Computed values

Compound & Symmetry & System & Theory & Remark & Electron affinity χ [eV] & measured \\
\hline
rhombohedral Al₂NP & R3m, No. 160 & (112̄0) face, 5.2 Å film & HSE06+D3(BJ) & - & 4.08 & - \\
rhombohedral Li₄AgCuSb₂ & R3m, No. 160 & (112̄0) face, 6.9 Å film & DFT-PBE & - & 3.56 & - \\
rhombohedral Ga₅N₂P₂As & R3m, No. 160 & (112̄0) face, 5.4 Å film & DFT-r2SCAN & - & 4.36 & - \\
tetragonal PbSnO₂ & P4/nmm, No. 129 & 2D sheet, 4 layers & PBE0@PBE & - & 3.42 & - \\
BAl2As2Sb & Imm2 & (100) surface, 3.9 Å film & DFT-PBEsol & - & 3.87 & - \\
CuPt-ordered InAlP₂ & R3m, No. 160 & (112̄0) face, 16.2 Å film & DFT-PBE & - & 4.11 & - \\
SnGeS₂Se₂ & - & 2D sheet & DFT-PBEsol & doubtful & 5.71 & - \\
zinc-blende tin carbide & F4̄3m, No. 216 & (110) face, 8.9 Å film, hydrogen-capped & HSE06@PBE & - & 2.43 & - \\
tetragonal BaCdSbF & P4/nmm, No. 129 & (100) face, 9.3 Å film & PBE+D3(BJ) & - & 2.38 & - \\
TiSnS4 & C2/m & sheet, 2 layers & r²SCAN+rVV10 & - & 6.43 & - \\
tetragonal Ge₂CO₂ & I4̄m2, No. 119 & 2D sheet, 2 layers & PBE+D3(BJ) & - & 5.95 & - \\
anatase HfO2 & I41/amd & (001) surface, 7.9 Å film & DFT-PBE & - & 2.13 & HfO2 (phase not stated): electron affinity 2.7 eV \\
pyrite FeS2 & Pa-3 & (001) surface, 8.0 Å film & PW91 & doubtful & 4.43 & - \\
wurtzite aluminum arsenide & P6₃mc, No. 186 & (112̄0) face, 16.2 Å film & MS2 & - & 3.73 & AlAs (F-43m): electron affinity 3.5 eV (approximate value) \\
alpha-quartz silica & P3₂21, No. 154 & (0001) face, 5.5 Å film & DFT-PBE & - & 4.27 & SiO2 (amorphous): electron affinity 0.9 eV (298 K) \\
monoclinic In₂Ga₃As₅ & Cm, No. 8 & (010) face, 6.2 Å film & DFT-HSE06 & - & 4.39 & - \\
wurtzite cadmium telluride & - & (101̄0) face, 11.9 Å film & DFT (LDA) & - & 4.35 & CdTe (zinc blende, F-43m): electron affinity 4.28 eV (300 K) \\
rhombohedral indium monoselenide & - & 2D sheet, 1 layer & PBE+D3(BJ) & - & 4.36 & InSe (layered, R3m): electron affinity 4.45 eV (few layers) \\
orthorhombic HfSnO₄ & Cmmm, No. 65 & (100) face, 16.9 Å film & MS2 & - & 5.81 & - \\
copper(I) chloride & - & (110)-cut slab, about 9 Å thick, with I for the outermost Cl & WC & - & 3.64 & - \\
B3 magnesium oxide & - & (110) face, 6.5 Å film & DFT-PBE & - & 2.74 & MgO (Fm-3m): electron affinity 1 eV \\
rhombohedral BiAlO₃ & - & (112̄0) face, 10.8 Å film & HSE06@PBE & - & 3.11 & - \\
beta-silicon nitride & P6₃/m, No. 176 & (0001) face, 4.4 Å film & DFT-r2SCAN & - & 4.46 & Si3N4 (amorphous): electron affinity 2.1 eV \\
boron antimonide & - & (110)-cut slab, about 8 Å thick, with P for the outermost Sb & DFT-PBE & - & 4.75 & - \\